Simulation summary

Task: estimate the DFT (PBEsol) result for NaReN3 [P1].
Answer: volume 13.7 Å³/atom

Q: What does r2SCAN+rVV10 give for Sr3Ru(CN)4 [P-1]?
A: The volume is 17.1 Å³/atom.

Task: estimate the r2SCAN+rVV10 result for Ba2HgTeO6 [I4/m].
Answer: volume 15.0 Å³/atom

Q: What does hybrid DFT (HSE06) give for LiCuO [I4/mmm]?
A: The volume is 11.4 Å³/atom.
As measured, it has a volume of 11.50 Å³/atom (diffraction).

Task: estimate the r2SCAN+rVV10 result for Na2SnP2 [Cmc21].
Answer: volume 23.4 Å³/atom

Q: What does r2SCAN+rVV10 give for RaAc2Te3S3 [Pmmn]?
A: The volume is 30.4 Å³/atom.

Q: What does DFT (r2SCAN) give for MgRh2Si2 [I4/mmm]?
A: The volume is 15.5 Å³/atom.

Task: estimate the DFT (r2SCAN) result for BaPd2Cd2 [P4/mmm].
Answer: volume 24.2 Å³/atom

Task: estimate the DFT (r2SCAN) result for Li2Al5H [I-4m2].
Answer: volume 14.7 Å³/atom

Q: What does r2SCAN+rVV10 give for Tl2SnO3 [Pnma]?
A: The volume is 17.0 Å³/atom.

Task: estimate the r2SCAN+rVV10 result for Ag2HgSiTe4 [P-42m].
Answer: volume 31.1 Å³/atom

Q: What does DFT (r2SCAN) give for La3Ni2Ge3 [R-3m]?
A: The volume is 23.5 Å³/atom.

Q: What does DFT (r2SCAN) give for CaTi2S4 [P-1]?
A: The volume is 20.3 Å³/atom.

Task: estimate the r2SCAN+rVV10 result for RbH2I2Br [Imm2].
Answer: volume 32.4 Å³/atom

Q: What does r2SCAN+rVV10 give for Zn3F7 [I-4m2]?
A: The volume is 13.1 Å³/atom.

Q: What does HSE06+D3 give for ordered Sr0.75Ca0.25HBr [P4mm]?
A: The volume is 19.9 Å³/atom.

Task: estimate the r2SCAN+rVV10 result for InNb2CS2 [P-3m1].
Answer: volume 17.6 Å³/atom

Task: estimate the DFT (r2SCAN) result for NaGe3P3 [Pmc21].
Answer: volume 22.8 Å³/atom
Measurements on it find a volume of 22.51 Å³/atom (93 K, diffraction).

Q: What does DFT (r2SCAN) give for NaTl2GaF6 [P21]?
A: The volume is 16.0 Å³/atom.

Task: estimate the DFT (PBE) result for Hf4ZnC3 [R-3m].
Answer: volume 14.5 Å³/atom

Q: What does hybrid DFT (HSE06) give for Cu2HgSnS4 [I-42m]?
A: The volume is 21.6 Å³/atom.

Q: What does DFT (r2SCAN) give for Tl4(BO3)Cl [Amm2]?
A: The volume is 25.3 Å³/atom.

Q: What does DFT (r2SCAN) give for stannite Cu2ZnGeS4?
A: The volume is 18.5 Å³/atom.

Q: What does DFT (r2SCAN) give for HfMo8Ga [C2/m] (no spin)?
A: The volume is 15.9 Å³/atom.

Task: estimate the r2SCAN+rVV10 result for Li2ZrTeO6 [R3].
Answer: volume 10.6 Å³/atom
In experiments on Li2ZrTeO6 (R3), the volume is 10.69 Å³/atom (diffraction).

Q: What does DFT (r2SCAN) give for Pd2Bi2Sb [R3m]?
A: The volume is 24.9 Å³/atom.

Task: estimate the DFT (r2SCAN) result for Ti2Mo2AlC3 MAX phase.
Answer: volume 11.6 Å³/atom

Task: estimate the r2SCAN+rVV10 result for NaGeBrF2 [P21/m].
Answer: volume 20.2 Å³/atom

Task: estimate the DFT (PBE) result for In2TiO5 [Imm2].
Answer: volume 14.0 Å³/atom

Task: estimate the r2SCAN+rVV10 result for TlBr3 [R-3m].
Answer: volume 30.7 Å³/atom

Q: What does DFT (r2SCAN) give for NaAg2SbO4 [P2/c]?
A: The volume is 13.4 Å³/atom.

Q: What does r2SCAN+rVV10 give for RbSrBi [P63/mmc]?
A: The volume is 38.1 Å³/atom.